Calculated properties

D019 MoCo₃ by EAM (force field) (remark: without LO-TO splitting) → highest Γ-point phonon frequency 290 1/cm
MnCo2Ga3 (P4/mmm), -3.6% biaxial strain in the (110) plane, other dimensions held by DFT-PBEsol (remark: without LO-TO splitting) → highest Γ-point phonon frequency 308 1/cm
KZn₂BO₃Cl₂ (R32), +1.5% equibiaxial strain in (0001) by SevenNet-l3i5 (machine-learned potential) (remark: without LO-TO splitting) → highest Γ-point phonon frequency 1184 1/cm
BaCu₂Al (P6₃/mmc) by DFT-HSE06 (remark: without LO-TO splitting) → highest Γ-point phonon frequency 291 1/cm
CsC₂O₂ (C2/m), uniaxial [010] strain of +1.2% by DFT-PBEsol (remark: without LO-TO splitting) → highest Γ-point phonon frequency 1773 1/cm
Mo6PtRh (Pm-3) by DFT-PBEsol (remark: without LO-TO splitting) → highest Γ-point phonon frequency 275 1/cm
MgRuGa (Pmmm) by DFT-r2SCAN (remark: without LO-TO splitting) → highest Γ-point phonon frequency 317 1/cm
Ti₃S₅Se (Cm) by r²SCAN+rVV10 (remark: without LO-TO splitting) → highest Γ-point phonon frequency 373 1/cm
CuNiO2 (C2/m), +1% biaxial strain in the (001) plane, other dimensions held by DFT-r2SCAN (remark: doubtful; without LO-TO splitting) → highest Γ-point phonon frequency 536 1/cm
Pd₇Co (Fm3̄m) by DFT-PBEsol (remark: without LO-TO splitting) → highest Γ-point phonon frequency 249 1/cm
BaCu₂O₂ (I4₁/amd), shear strain of +6.75% between the [001] and [100] directions by DFT-r2SCAN (remark: without LO-TO splitting) → highest Γ-point phonon frequency 614 1/cm
BaCa₃Te₄ (Cmmm) by DFT-PBEsol (remark: without LO-TO splitting) → highest Γ-point phonon frequency 202 1/cm
Be₄IrAl (F4̄3m) by DFT-PBEsol (remark: without LO-TO splitting) → highest Γ-point phonon frequency 804 1/cm
La₃AlS (Pm3̄m), lattice fixed to that of La₃ScS by DFT-HSE06 (remark: without LO-TO splitting) → highest Γ-point phonon frequency 339 1/cm
Na₃MnH₆ (R3̄), -3.6% (112̄0) biaxial strain, out-of-plane dimension fixed by DFT-r2SCAN (remark: without LO-TO splitting) → highest Γ-point phonon frequency 1869 1/cm
Ca2Pt3Rh (R-3m) by DFT-PBEsol (remark: without LO-TO splitting) → highest Γ-point phonon frequency 245 1/cm
Hf₃AuCu₂ (P4/mmm) by DFT-PBEsol (remark: without LO-TO splitting) → highest Γ-point phonon frequency 149 1/cm
Li₃VO₄ (P4̄3m) by DFT-PBEsol (remark: without LO-TO splitting) → highest Γ-point phonon frequency 821 1/cm [lab value: Li3VO4 (Pmn21): highest zone-centre phonon = 884 cm⁻¹ (powder, infrared absorption)]
La₂PTe (R3̄m) by SevenNet-l3i5 (machine-learned potential) (remark: without LO-TO splitting) → highest Γ-point phonon frequency 232 1/cm
Ca3AuN (Pm-3m), -2.4% uniaxial strain along [001] by DFT-PBEsol (remark: without LO-TO splitting) → highest Γ-point phonon frequency 397 1/cm
Ba₂ZnF₆ (P3̄m1) by DFT-r2SCAN (remark: without LO-TO splitting) → highest Γ-point phonon frequency 452 1/cm
MoSi2-type Ti₂Pd, -4.5% equibiaxial strain in (100) by DFT-PBEsol (remark: without LO-TO splitting) → highest Γ-point phonon frequency 322 1/cm
RbBe₂F₅ (C2) by DFT-PBEsol (remark: without LO-TO splitting) → highest Γ-point phonon frequency 951 1/cm
Zn₂Pb₂Bi₃As (C2) by DFT-HSE06 (remark: without LO-TO splitting) → highest Γ-point phonon frequency 225 1/cm
LuTa₂Ru₃ (P4/mmm) by PET-OMAD-S (machine-learned potential) (remark: without LO-TO splitting) → highest Γ-point phonon frequency 205 1/cm
SrCuSeF (P4/nmm), uniaxial [110] strain of -1% by DFT-HSE06 (remark: without LO-TO splitting) → highest Γ-point phonon frequency 303 1/cm
ZnAl₂SnO₆ (P3̄m1) by SevenNet-0+D3(BJ) (machine-learned potential) (remark: without LO-TO splitting) → highest Γ-point phonon frequency 888 1/cm
ZrCr₂Mn (F4̄3m) by DFT-HSE06 (remark: without LO-TO splitting) → highest Γ-point phonon frequency 275 1/cm
NbPtCu2 (P4/mmm) by DFT-PBEsol (remark: without LO-TO splitting) → highest Γ-point phonon frequency 214 1/cm
Y₂CuAl (Fm3̄m) by HISS (remark: without LO-TO splitting) → highest Γ-point phonon frequency 256 1/cm
BeZn₂Te₃ (P3m1), 1 GPa by DFT-r2SCAN (remark: without LO-TO splitting) → highest Γ-point phonon frequency 471 1/cm
MoAl₂ (Cmmm), lattice fixed to that of TaAl₂ by DFT-r2SCAN (remark: without LO-TO splitting) → highest Γ-point phonon frequency 362 1/cm